Computed values

With HSE, we obtain for LiInGeO₄ (Pnma, #62) a theoretical direct band gap of 4.29 eV, a theoretical Eg (with SOC) of 4.29 eV, a mass density of 5.24 g/cc and an energy relative to competing phases of -7 meV/atom.
Calculations on Ru₂SiS₄ (Fd3̄m, #227) with HSE yield a theoretical direct band gap of 0.88 eV and a theoretical Eg (with SOC) of 0.47 eV.
Calculations on GeSe₂ (I4̄2d, #122) with HSE yield a theoretical direct band gap of 2.81 eV, a theoretical Eg (with SOC) of 2.57 eV, a mass density of 4.45 g/cc and an energy relative to competing phases of 25 meV/atom. In the lab, GeSe2 (P21/c) shows a band gap of 2.5 eV (crystalline). In the lab, GeSe2 (amorphous) shows an optical gap of 2.1 eV (298 K). In the lab, GeSe2 (orthorhombic) shows a density of 4.345 g/cm³.
Calculations on Cs₂AgSbTe₄ (Fddd, #70) with HSE yield a theoretical direct band gap of 0.48 eV and a theoretical Eg (with SOC) of 0.32 eV.
Calculations on Ta9Ir8AuIn2Sn7 (I-4m2) with HSE yield a theoretical direct band gap of 1.47 eV.
Calculations on Zn2InOF5 (Pmn21) with HSE yield a theoretical direct band gap of 4.12 eV.
Calculations on InTe (P63/mmc) with HSE yield a theoretical direct band gap of 1.09 eV and a theoretical Eg (with SOC) of 0.90 eV. As measured, InTe (P63/mmc) has a band gap of 1.8 eV (film, 2 layers, scanning tunnelling spectroscopy) and a band gap of 2.1 eV (film, 1 layer, scanning tunnelling spectroscopy).
Calculations on CdBeTe₂ (P4̄m2, #115) with r²SCAN yield a theoretical direct band gap of 2.10 eV.
With HSE, we obtain for ErScSeS₂ (Pnma, #62) (remark: 4f levels left out) a theoretical direct band gap of 2.52 eV.
Calculations on K2CuAsS4 (Fddd) with HSE yield a theoretical direct band gap of 2.05 eV.
Calculations on ordered K₀.₅Na₀.₅PbMgInSe₄ (C2/m, #12) with r²SCAN yield a theoretical direct band gap of 0.71 eV.
Calculations on Ag₂ZnSnS₄ (C222₁, #20) with HSE yield a theoretical direct band gap of 1.78 eV.